Simulation summary

Within PBEsol, the (010) surface of ZnHgCd3Te5 [Cm, #8] (6.8 Å film) is found to have a mean nearest-neighbour distance of 2.704 Å, a separation of the film's two opposite outermost atomic planes of 4.989 Å and a minimum nearest-neighbour distance of 2.573 Å.
Within HSE06@PBE, a two-dimensional structure of ordered MoS1.5Se0.5 [C2/m, #12] (2 layers) is found to have an IP of 5.83 eV.
The (100) surface of Ru2LuSi2 [I4/mmm, #139] (4.2 Å film) was studied in PET-OMAD-S (machine-learned potential), where its surface energy γ equals 2.20 J m-2.
AgTeSe2 [I4/mmm, #139] was studied in PBE (remark: doubtful), where its electronic density of states near the Fermi level (within about 0.4 eV) equals 0.491 states/eV per atom.
A Bi-for-Si substitution (site 1 of 3) in ordered Ge1.5Si1.5N4 [Pm, #6] (1 in 6) was studied in PBEsol, where its theoretical maximum bandgap in the neighbourhood of the Fermi energy equals 0.946 eV and its theoretical energy gap between occupied and unoccupied states equals 0.000 eV.
Within PBE, BiY2Sb [P4/mmm, #123] is found to have a volume per atom of 30.8 Å³ per atom.
Within LDA, a neutral Si-on-Ge antisite in GeSi3O8 [Cmmm] (48-atom cell, from the pure elements) (remark: doubtful: it includes the strain energy of another functional's geometry) is found to have a defect formation enthalpy ΔHf of -3.07 eV.
Within PBE, a neutral vacant Al site (site 1 of 2) in AlIn2As3 [P3m1, #156] (48-atom cell) (remark: doubtful) is found to have a total magnetic moment per cell of 0.998 μ_B.
Within PBEsol, Zn3Li2Te4 [P-43m, #215] is found to have a mean high-frequency relative permittivity of 7.899.
In experiments on InSe (R3m), the band gap is 1.35 eV (at an unstated temperature, from exciton peaks in transmission). indium(II) selenide [R3m, #160] was studied in PBEsol+D3, where its theoretical Eg equals 0.19 eV.
The (11-20) surface of BeZnS2 [R3m] (9.0 Å film) was studied in PBEsol, where its surface energy γ equals 0.52 J m-2.
In4CuAg [I422, #97] was studied in r²SCAN+D4, where its ΔHf equals -0.01 eV per atom.
Within PBEsol, the (10-10) surface of wurtzite boron monophosphide (5.5 Å film) is found to have an IP of 5.44 eV.
In experiments on PbTe (Fm-3m), the volume is 33.36 Å³/atom (120 K, diffraction). altaite (lead monotelluride) was studied in PET-OMAD-S (machine-learned potential), where its volume per atom equals 33.4 Å³ per atom.
The (100) surface of Al2NiNb [I-4m2, #119] (7.6 Å film) was studied in PBE, where its electronic density of states near the Fermi level (within about 0.2 eV) equals 0.901 states/eV per atom.
Within PBE, the (11-20) surface of carborundum [P3m1, #156] (6.2 Å film) is found to have a mean nearest-neighbour distance of 1.718 Å, a separation of the film's two opposite outermost atomic planes of 4.769 Å and a minimum nearest-neighbour distance of 1.357 Å.
A C-for-O substitution in Zr3O [R-3c, #167] (1 in 8) was studied in MACE-MPA-0 (machine-learned potential), where its substitution energy equals 4.16 eV.
SnCuAg2 [Pmmn, #59] was studied in PET-OMat-S (machine-learned potential) (remark: without LO-TO splitting), where its highest Γ-point phonon frequency equals 155 cm-1.
Within PBEsol, the (010) surface of B4N3P [Cm, #8] (6.8 Å film) is found to have an IP of 5.63 eV.
ordered NiP0.5As0.5 [P-6m2, #187] was studied in LDA, where its ΔHf equals -0.37 eV per atom.
Within MEAM (force field), Ni2FeMn [I-4m2, #119] (remark: not the ground state) is found to have a volume per atom of 11.6 Å³ per atom.
In experiments on bulk SiO2 (P42/mnm), the optical gap is 8.75 eV (single crystal, 290 K, optical absorption threshold). The (110) surface of orthorhombic tridymite (SiO2) [C2221] (8.8 Å film) was studied in PBE, where its theoretical lowest direct bandgap equals 2.748 eV.
SnZn2Na4GeO8 [P-1, #2] was studied in MACE-MPA-0+D3(BJ) (machine-learned potential), where its compression modulus equals 110 GPa.
Within PBE+D3(BJ), MgSn3O4 [Amm2] is found to have an effective mass of electrons of 0.31 m₀.
Within LDA, tungsten mononitride [P3m1, #156] is found to have an electronic density of states near the Fermi level (within about 0.4 eV) of 0.654 states/eV per atom.
Within PBEsol, an In-for-Cd substitution in CdLi [R-3m, #166] (6.25% In) is found to have an electronic density of states near the Fermi level (within about 0.4 eV) of 0.349 states/eV per atom.
Experimentally, RuSi (P213) has a band gap of 0.26 eV (electrical transport). FeSi-type RuSi [P213] was studied in RPBE, where its theoretical maximum bandgap in the neighbourhood of the Fermi energy equals 0.237 eV and its theoretical energy gap between occupied and unoccupied states equals 0.237 eV.
Within r2SCAN, a two-dimensional structure of orthorhombic palladium disulfide (1 layer) is found to have an IP of 5.81 eV.
Within r²SCAN+rVV10, Zr substituting for Nb in K2TaNbO6 [R3m] (1 in 4) (remark: doubtful: it includes the strain energy of another functional's geometry) is found to have a substitution energy of 0.50 eV.
Within PBEsol, a B-for-C substitution (site 1 of 5) in ordered Sn0.2Si0.8C [R3m, #160] (6.67% B) is found to have a cell length a of 3.169 Å, a unit-cell parameter c of 39.62 Å, a mean dopant–neighbour distance over the 4 closest atoms of 2.049 Å and a relative variation of the volume per atom of 0.727 %.
The (010) surface of Ga2AlAs3 [Imm2] (6.0 Å film) was studied in r2SCAN, where its E_vac − E_CBM equals 4.98 eV.
A neutral vacant Sn site in ordered Sn0.5Si0.5O2 [Cmmm, #65] (under +1.5% of biaxial strain in the (001) plane ({001} on the underlying tetragonal axes), 24-atom cell) was studied in PBEsol, where its average outward movement of the atoms coordinating the defect site equals 0.122 Å and its displacement d_max of the most displaced host atom equals 0.360 Å.